When a (100) slab of SrIn8 [I4/mmm] (19.6 Å film) is calculated with BEEF-vdW (remark: doubtful: it includes the strain energy of another functional's geometry), the specific surface energy is 0.45 J/m².
When In4Al2P3SbAs2 [R3] is calculated with MS0, the electron band mass is 0.11 m_e.
We ran SevenNet-l3i5 (machine-learned potential) on a nickel-for-gold substitution in AuCu5Zn2 [Pbam] (1 in 4) and found that its substitutional energy is -0.04 eV.
We ran DFT (r2SCAN) on cubic titanium trialuminide and found that its DOS near EF (about ±0.4 eV) is 0.515 states/eV per atom.
We ran hybrid DFT (HSE06) on a neutral palladium-on-yttrium antisite in Y2PdAg [P4/mmm] (32-atom cell) and found that its DOS near EF (about ±0.4 eV) is 0.552 states/eV per atom.
We ran hybrid DFT (HSE06) on a neutral Li interstitial in RbLuO2 [P63/mmc] (32-atom cell) and found that its calculated widest gap in the density of states around EF is 4.909 eV and its calculated E_gap (HOMO-LUMO) is 0.000 eV.
We ran DFT-LDA on NbIr3 [R-3m] and found that its V/N is 14.4 Å³ per atom. In the lab, NbIr3 (Pm-3m) shows a volume of 14.75 Å³/atom (diffraction).
We ran HSE12 on InAl3B4As8 [Cm] and found that its DOS near EF (about ±0.4 eV) is 0.019 states/eV per atom.
We ran DFT (PBEsol) on a neutral chromium-on-cobalt antisite in Ti2CrCo [Fm-3m] (32-atom cell) and found that its mean outward NN displacement Δr around the defect is 0.026 Å and its maximum host-atom displacement is 0.026 Å.
We ran DFT (r2SCAN) on RuRh4 [R-3m] and found that its a-axis length is 2.682 Å, its unit-cell edge length c is 32.91 Å, its ρ is 12.45 g/cm3, its average nearest-neighbor distance ⟨dNN⟩ is 2.667 Å and its minimum interatomic distance is 2.659 Å.
We ran GAM on the (11-20) surface of GaAl3N2P2 [P3m1] (3.5 Å film) (remark: doubtful: it includes the strain energy of another functional's geometry) and found that its specific surface energy is 0.26 J/m².
When CsRb3Au4 [R-3m] is calculated with DFT (PBEsol) (remark: without LO-TO splitting), the ω_max(Γ) is 80 cm⁻¹.
When a neutral vacant calcium site (14-fold site) in Ca5InGa2 [Fmmm] (32-atom cell, from the pure elements) is calculated with SevenNet-0 (machine-learned potential), the E_form is 1.05 eV.
We ran DFT (PBEsol) on a neutral vacant silicon site (site 1 of 3) in Sr2Pt3PdSi4 [P-4m2] (30-atom cell) and found that its DOS near EF (about ±0.4 eV) is 0.524 states/eV per atom.
We ran MACE-MPA-0 (machine-learned potential) on a (100) slab of BaInGa2Ge [C2] (7.2 Å film) and found that its specific surface energy is 0.42 J/m².
We ran r2SCAN+D3(BJ) on a 2D form of ThNAt [P4/nmm] (3 layers) and found that its electron band mass is 0.55 m_e.
When a selenium-for-sulfur substitution (site 2 of 2) in MnCr2GeS6 [R3] (1 in 18) is calculated with DFT (PBEsol), the a-axis length is 5.968 Å, the unit-cell edge length c is 15.93 Å, the average of the 4 shortest interatomic distances from the doping site is 2.454 Å and the volumetric strain based on volume per atom is 1.095 %.
We ran hybrid DFT (HSE06) on a (110) slab of V4Mo4Cr [I4/mmm] (12.8 Å film) and found that its calculated energy band gap is 0.00 eV.
We ran r2SCAN+rVV10 on a 2D form of BiTe2Br4 [P-1] (1 layer) and found that its IP is 6.72 eV.
We ran DFT (r2SCAN) on a (100) slab of Sc4Ga2O (about 8 Å thick (on the ordered crystal's own axes), with Lu for the outermost Sc) and found that its DOS near EF (about ±0.2 eV) is 0.622 states/eV per atom.
We ran DFT (PBEsol) on a germanium-for-silicon substitution (site 5 of 5) in TaW4Si10 [I4/mmm] (5% Ge) and found that its DOS near EF (about ±0.4 eV) is 0.185 states/eV per atom.
When Ag2Al2STe3 [C2] is calculated with hybrid DFT (HSE06), the Voigt–Reuss–Hill shear modulus is 18.45 GPa, the E_VRH is 49.04 GPa, the Poisson's ratio from the Hill-averaged bulk and shear moduli is 0.329, the polycrystalline longitudinal sound velocity is 3.788 km/s, the polycrystalline transverse sound velocity is 1.912 km/s and the elastic-constant Debye temperature TD is 209.8 K.
When a 2D form of ZrTiS4 is calculated with DFT (PBEsol), the IP is 6.01 eV.
When a neutral silicon-on-germanium antisite (site 2 of 2) in ZrGe2Si3N8 [Cc] (28-atom cell, from the pure elements) is calculated with hybrid DFT (HSE06), the E_form is -2.57 eV.
We ran hybrid DFT (HSE06) on a neutral vacant silicon site in Zr6MnSi2 [P31m] (27-atom cell, from the pure elements) (remark: doubtful: it includes the strain energy of another functional's geometry) and found that its E_form is 3.44 eV.
When a (010) slab of Zr2TiRuN4 [P21/m] (8.0 Å film) is calculated with DFT (PBEsol), the specific surface energy is 2.71 J/m².
We ran DFT (PBEsol) on a (010) slab of Cs3IrF6 [C2/m] (12.8 Å film) and found that its calculated lowest direct bandgap is 2.098 eV.
We ran DFT (PBEsol) on a (001) slab of niobium (Nb) (about 14 Å thick, with Ta for the outermost Nb) and found that its DOS near EF (about ±0.2 eV) is 1.126 states/eV per atom.
We ran DFT (r2SCAN) on a tantalum-for-strontium substitution in SrCu2O3 [Cmmm] (1 in 6) and found that its a-axis length is 3.954 Å, its b lattice parameter is 11.39 Å, its unit-cell edge length c is 3.383 Å, its average of the 8 shortest interatomic distances from the doping site is 2.182 Å and its volumetric strain based on volume per atom is -3.773 %.
We ran mTASK on KNaMnH6 [F-43m] and found that its magnetization M is 0.33 μB/atom.
When Sc2Fe3Cu [P63/mmc] is calculated with r2SCAN+rVV10 (remark: doubtful: it includes the strain energy of another functional's geometry), the ΔHf is -0.13 eV/atom.
When PtPS [P213] is calculated with DFT (PBEsol), the DOS near EF (about ±0.4 eV) is 0.492 states/eV per atom, the Voigt–Reuss–Hill shear modulus is 45.60 GPa, the E_VRH is 124.3 GPa, the stiffness matrix element C11 is 210.0 GPa, the stiffness matrix element C12 is 122.4 GPa and the stiffness matrix element C44 is 46.87 GPa.